- Lu3O4I in P4/mmm: r2SCAN calculated density 8.665 g/cc, mean distance to the closest neighbouring atom 2.341 Å, cell parameter a 3.878 Å, c lattice constant 9.122 Å, ⟨d⟩ from the I site to its 20 NNs 3.719 Å
- tetragonal BGeLiO₄ in I4̄, -0.5% (110) biaxial strain: GW (G0W0@PBE) calculated smallest valence-to-conduction band gap at the same k-point 7.802 eV
- cubic CoO₆Pb₂Sb in Fm3̄m: LDA (remark: doubtful: the cells may be in different spin or electronic states, so their differences needn't come from the stated change) calculated Eg 0.00 eV
- trigonal STe₇Ti₂W₂ in P3m1: vdW-DF3-opt2 (remark: doubtful: it includes the strain energy of another functional's geometry) ΔHf -0.37 eV per atom
- orthorhombic CrMoTa₄ in Amm2: r2SCAN calculated density 14.58 g/cc, mean distance to the closest neighbouring atom 2.669 Å, cell parameter a 4.619 Å, lattice constant b 3.195 Å, c lattice constant 13.45 Å, ⟨d⟩ from the Cr site to its 8 NNs 2.726 Å
- tetragonal perovskite HfO₃Sr: LDA ΔHf -3.72 eV per atom [experiment: HfO3Sr (Pnma): formation enthalpy = -1784 kJ/mol, or -3.697 eV/atom (298 K, Kubaschewski's thermochemical tables)]
- cubic Ba₂MgO₆Rh in Fm3̄m: r2SCAN (remark: not the ground state) ΔHf -2.24 eV per atom
- orthorhombic Co₅Ni₃PdPt in Amm2: HSE06 magnetic moment per atom 1.33 μB per atom
- LiO4Cl in P42/nmc: PBEsol (remark: doubtful) lowest Γ-point phonon frequency excluding acoustic modes (imaginary reported as negative) -60.18 1/cm
- rhombohedral AsLuSbY in R3m: r²SCAN+D3(BJ) ΔHf -1.54 eV per atom
- cubic GdLa₆Se₈ in Fm3̄m, -3.6% (001) biaxial strain, out-of-plane dimension fixed: HSE06 magnetic moment per atom 0.49 μB per atom
- trigonal Li₂SeTa₂Te₃ in P3m1, under an applied pressure of 2 GPa: HSE06 calculated smallest valence-to-conduction band gap at the same k-point 1.156 eV, directional harmonic mean hole mass ⟨1/mh*⟩⁻¹ 0.649 m0